Computed values

Sn8GaTlZn6Ba4 in I-42m, no. 121 by r2SCAN → ΔE_f -0.44 eV/atom
ScZrIn in P63/mmc by rev-vdW-DF2 (remark: doubtful: it includes the strain energy of another functional's geometry) → ΔE_f -0.32 eV/atom
Co8Si3Ge in Pm by SevenNet-l3i5 (machine-learned potential) → ΔE_f -0.41 eV/atom
RbSe in P-62m, no. 189 by vdW-DF2 → ΔE_f -1.05 eV/atom
RuHf2Si2 in C2/m, no. 12 by r2SCAN → ΔE_f -0.91 eV/atom
PdSnSe4 in P21/c by PBEsol → ΔE_f -0.23 eV/atom
Pd4Ge in Cmmm by r2SCAN → ΔE_f -0.34 eV/atom
V3NbO8 in Pm, no. 6 by HSE06 (remark: doubtful: it includes the strain energy of another functional's geometry) → ΔE_f -2.59 eV/atom
Ag2ZnCl4 in I-4 by r2SCAN → ΔE_f -0.94 eV/atom
Zn2MgO3 in Cc, no. 9 by HSE06 → ΔE_f -1.92 eV/atom
AlGaTe5 in Cmc21 by rev-vdW-DF2 → ΔE_f -0.26 eV/atom
NbCr2Se6 in C2/m, sheet, 1 layer by rVV10 → ΔE_f -0.44 eV/atom
SiC3O8 in C2, no. 5 by r2SCAN → ΔE_f -1.42 eV/atom
ZrAuInTe3 in P21/m, no. 11 by PBEsol → ΔE_f -0.50 eV/atom
Ga2Cu4Au5 in C2/m, no. 12 by LDA (remark: doubtful: it includes the strain energy of another functional's geometry) → ΔE_f -0.07 eV/atom
K2H4CdCr2O10 in P-1, no. 2 by r2SCAN → ΔE_f -1.68 eV/atom
ilmenite-type cobalt metatitanate by PBEsol → ΔE_f -2.12 eV/atom; vs experiment: formation enthalpy = -1207.5 kJ/mol, or -2.503 eV/atom (trigonal, 298 K)
SrPS4 in P-1, no. 2 by r2SCAN → ΔE_f -1.08 eV/atom
La2NTe in P4/nmm, no. 129 by WC → ΔE_f -1.64 eV/atom
MoWSTeSe2 in Cm, no. 8 by vdW-DF-C09 (remark: doubtful: it includes the strain energy of another functional's geometry) → ΔE_f -0.57 eV/atom
Pb3TeSeBr2 in P-1 by revTPSS (remark: doubtful: it includes the strain energy of another functional's geometry) → ΔE_f -0.66 eV/atom
Al6Co5 in Immm, no. 71 by PBEsol → ΔE_f -0.56 eV/atom
elpasolite dicesium sodium yttrium hexachloride by SevenNet-0 (machine-learned potential) → ΔE_f -2.23 eV/atom; vs experiment: formation enthalpy = -2400 kJ/mol (ideal cryolite (elpasolite), cubic, single crystal, 298 K, solution calorimetry with thermochemical cycle)
Hf3SnO8 in P2 by MACE-MPA-0 (machine-learned potential) → ΔE_f -3.22 eV/atom
Al2In3AsSb4 in I-4m2, no. 119 by SCAN+rVV10 (remark: doubtful: it includes the strain energy of another functional's geometry) → ΔE_f -0.19 eV/atom
Sn2GeSi2C in Cm, no. 8 by PBEsol → ΔE_f 0.42 eV/atom
alpha-nickel(II) molybdate by HSE06 → ΔE_f -1.82 eV/atom; vs experiment: formation enthalpy = -251.3 kcal/mol (298 K)
Ga4AlZn2Ba in Immm, no. 71 by HSE06 (remark: doubtful: it includes the strain energy of another functional's geometry) → ΔE_f -0.23 eV/atom
AlZn2Au2 in Cmc21, no. 36 by PBEsol → ΔE_f -0.27 eV/atom
Au6PdMg in I4/mmm, no. 139 by PET-OMAD-S (machine-learned potential) → ΔE_f -0.26 eV/atom
Sn8Rh4LaCa3 in Cm, no. 8 by PET-OMat-S (machine-learned potential) → ΔE_f -0.68 eV/atom
Pt2HfTiSe8 in P2/m, no. 10 by r²SCAN+D3(BJ) → ΔE_f -0.85 eV/atom